Computed values

[PBEsol] LuSi [Cmcm]: electron-phonon coupling constant λ = 0.255, electron mean free path (EMFP) at 300 K = 9.173 nm
[r²SCAN] RbAuS [P-6m2], on the lattice of RbAgS: density of electronic states g(E) within roughly 0.2 eV on either side of the Fermi level = 0.062 states/eV per atom
[vdW-DF2] BeSiB [F-43m]: formation enthalpy = 0.6 eV atom⁻¹
[PBEsol] TaV2Ge6 [C222], on the lattice of TaNb2Ge6: electron-phonon coupling constant λ = 0.686, electron mean free path (EMFP) at 300 K = 2.843 nm
[PBEsol] TiF4 [Fdd2]: min. optical phonon freq. at Γ (imag. as negative) = 72.13 1/cm, mean electronic dielectric constant ε_∞ = 2.592, isotropically averaged refractive index n(λ → ∞) = 1.610
[PBEsol] NaAlS2 [C2/c]: total (electronic + ionic) dielectric constant = 8
[r²SCAN] ordered GaSb0.75As0.25 [P3m1]: density of electronic states g(E) within roughly 0.2 eV on either side of the Fermi level = 0.026 states/eV per atom
[PBEsol+U] MgSeO4 [Cmcm], on the lattice of MgMoO4: calculated energy gap = 2.9 eV
[r²SCAN] chalcopyrite MgSiAs2 [I-42d], +3% biaxial strain in the (001) plane: min. optical phonon freq. at Γ (imag. as negative) = 89.31 1/cm
[PBEsol] AuPt [Pmmn]: electron-phonon coupling constant λ = 0.298, electron mean free path (EMFP) at 300 K = 12.29 nm
[r²SCAN] FeWB4 [Immm] (remark: doubtful): bulk modulus B_0 = 265 GPa
[HSE06+D3(BJ)] ordered Zr0.5Ti0.5Te2 [P2/m], -1% uniaxial strain along [001]: min. optical phonon freq. at Γ (imag. as negative) = 68.92 1/cm
[TPSS] Rb2NiF6 [Fm-3m]: calculated minimum direct energy gap = 2.059 eV
[LDA] InGaS2 [P3m1]: bulk modulus B_0 = 35 GPa
[HSE12] FeMn [Pm-3m]: density of electronic states g(E) within roughly 0.2 eV on either side of the Fermi level = 0.508 states/eV per atom, spin polarization ratio near the Fermi energy = -55.12 %, maximum local spin moment = 4.177 μ_B
[r2SCAN+SOC] LiAgMgSiSe3Te [P1]: cell volume per atom = 26 Å³ per atom
[optB86b-vdW] TiAuZnGa [Pmmm]: cell volume per atom = 16 Å³ per atom
[PBEsol] NaLiAu2Pb2Te4 [P2], -2% uniaxial strain along [100]: cell volume per atom = 29 Å³ per atom
[MS1] ordered CdS0.5Se0.5 [R3m], -1.5% biaxial strain in the (0001) plane: cell volume per atom = 27 Å³ per atom
[HSE06] ordered Rb0.2Cs0.8F [C2/m] (remark: doubtful): harmonic average of the effective mass of holes over crystal directions = 2.307 mₑ
[LDA] CaHg4S3Te2 [R3m] (remark: doubtful: it includes the strain energy of another functional's geometry): formation enthalpy = -0.4 eV atom⁻¹
[PET-OMAD-S+D3(BJ) (machine-learned potential)] Y2Sc2AlN5 [R3m]: min. optical phonon freq. at Γ (imag. as negative) = 108.0 1/cm
[r²SCAN] ordered Sc0.25In0.25Al0.5N [R-3m], at 7.5 GPa (remark: doubtful: the k-mesh, or the interpolation on it, may be too coarse): direction-averaged lattice contribution to the thermal conductivity at 300 K = 15.79 W/(m K), c-axis lattice thermal conductivity at 300 K = 10.06 W/(m K), directionally averaged lattice thermal conductivity at 300 K without isotope scattering = 15.81 W/(m K)
[optB88-vdW] CrB-type SrSi: cell volume per atom = 28 Å³ per atom; vs expt.: volume = 27.64 Å³/atom (diffraction)